orthorhombic Cd3MnS4 (Pmm2) was studied in HSE, where its largest spin moment on one atom equals 4.301 μB.

cubic perovskite CsCdF3 (Pm-3m) was studied in GGA-PBE, where its electron effective mass equals 0.39 m_e.

monoclinic ScGaN2 (Cm) ((001) in-plane biaxial strain of -0.75%) was studied in PET-OMat-S (machine-learned potential), where its volume equals 12.9 Å³/atom.

orthorhombic Ag2Se (Cmcm) (starting from the Cmcm structure) was studied in GGA-PBE (remark: doubtful: it relaxed to a cell whose proportions differ from the given one's by over 8%), where its volume equals 24.8 Å³/atom. Measurements on Ag2Se (P212121) find a volume of 19.86 Å³/atom (290 K, diffraction).

Within GGA-PBEsol, a two-dimensional (2D) nanosheet of Nb2Se2STe (in-plane uniaxial ε = +1%, ⊥ shortest lattice translation) is found to have a transverse strain in the plane of -0.409 %.

Dy6Ni2Sn (Immm) was studied in GGA-PBE, where its lattice constant a equals 9.257 Å, its lattice constant b equals 9.711 Å and its lattice constant c equals 10.16 Å.

trigonal Pt5SSe6Te3 (P3m1) ((0001) in-plane biaxial strain of -1%) was studied in optB88-vdW, where its density of states within about 0.4 eV of the Fermi level equals 0.339 states/eV per atom.

Within SCAN, tetragonal Ba2TiSnO6 (P4/mmm) is found to have a hole mass (harmonic mean over directions) of 1.163 m_e.

Within GGA-PBEsol, rhombohedral CaZrPd4Bi2 (R-3m) ((0001) in-plane biaxial strain of +1.5%) is found to have a theoretical band gap of 0.00 eV.

Within GFN1-xTB (tight binding), β-Si3N4 ((10-10) in-plane biaxial strain of +1%) is found to have a hole mass (harmonic mean over directions) of 1.671 m_e, an energy relative to the unstrained cell of 2.413 meV/atom and a mean in-plane stress, positive in tension of 3.383 GPa.

Within GGA-PBE, HfTaNb5N7 (Cm) is found to have a volume of 11.1 Å³/atom.

BaSc2ZrO6 (P4/mmm) was studied in r²SCAN, where its electron effective mass equals 0.84 m_e.